Simulation summary

| Formula | Space group | System | Theory | Remark | Result | observed |
|---|---|---|---|---|---|---|
| RhSi3Tm | P4/nmm | - | DFT (r2SCAN) | - | volume 17 Å³/atom | - |
| magnesium-doped GaN containing 29 mol% AlN, with a dopant concentration of 10^16.5 cm⁻³, after growth in 10^0 bar of hydrogen at 900 °C and anion share 1 followed by annealing at 900 °C | - | - | r2SCAN | hydrogen from H2 or its compound with the anion, whichever gives it the lower chemical potential | Fermi level at 300 K 0.239 eV | - |
| Ca3Cu4Ge4 | Immm | (100) facet | DFT (r2SCAN) | on the Ca side of (100), nearest to Ca and Cu | barrier to splitting gaseous NH3 in r2SCAN 0.16 eV; barrier to splitting adsorbed NH3 in r2SCAN 1.04 eV; transition-state energy for splitting NH3 in r2SCAN 0.16 eV; energy of NH3's fragments side by side in r2SCAN -1.04 eV | - |
| Si: the Si(001) surface with 1 Cl, 2 F and 1 H added, structure 660618 | - | - | PBEsol | - | energy from the start -2.76 eV | - |
| Mg2MnO6Sb | P1 | - | r2SCAN+U | - | net moment 0.0 μB/atom | - |
| KO3V | Pbcm | - | hybrid DFT (HSE06) | - | calculated band gap 4.7 eV | band gap 3.1 eV (powder, 295 K, diffuse reflectance) |
| PbPd2Sc2 | P4/mbm | (201) facet | PET-MAD | - | adsorption energy of whole N2 by a learned potential, which relaxed the structures -0.51 eV | - |
| Ce4Rh11Sr2 | P-3m1 | - | DFT (PBE) | - | calculated band gap 0.0 eV | - |
| Pa4Th | P4/nmm | - | DFT (r2SCAN) | - | net moment 0.0 μB/atom | - |
| NdScTe3 | C2/c | - | DFT (r2SCAN) | - | volume 35 Å³/atom | - |
| Eu2F2Te | I4/mmm | - | DFT (r2SCAN) | - | volume 22 Å³/atom | - |
| BrSeTl3 | Cmcm | - | r2SCAN+rVV10 | - | calculated band gap 0.3 eV | - |